Crystal & Space group & System & Theory & Atomic volume [A^3/atom] & observed \\
\hline
AlNa2H5 & P4/mmm & +3.6% isotropic strain within the (110) plane & AM05 & 13 & - \\
AlWO4 & I4_1/a & - & DFT (r2SCAN) & 10 & AlWO4 (C2/m): volume 9.78 Å³/atom (diffraction) \\
ZrTi2MoN4 & R3m & -0.5% biaxial strain in the (0001) plane & DFT (PBEsol) & 10 & - \\
SnSi4 & I4_1/amd & - & r2SCAN+SOC & 23 & - \\
WLiNa2O3Cl3 & R3 & - & PET-OMAD-S (machine-learned potential) & 17 & - \\
C29H23OP & Cc & at 1 GPa & PET-OMAD-S+D3(BJ) (machine-learned potential) & 9 & C29H23OP (Cc) at ambient pressure: volume 10.57 Å³/atom (273 K, diffraction) \\
ZrBi2BaO6 & R3 & - & DFT (r2SCAN) & 16 & - \\
carbon dioxide & P4_2/mnm & - & DFT (LDA) & 12 & CO2 (Pa-3): volume 14.82 Å³/atom (150 K, diffraction) \\
In2CuCo2 & I4/mmm & - & DFT (PBEsol) & 15 & - \\
mercuric selenide & R3m & - & Stillinger-Weber (force field) & 28 & HgSe (F-43m): volume 28.07 Å³/atom (diffraction) \\
Sn3AuNi2Pd6 & C2/m & - & DFT (PBEsol) & 15 & - \\
Bi4InSe7 & P-3m1 & - & rVV10 & 29 & - \\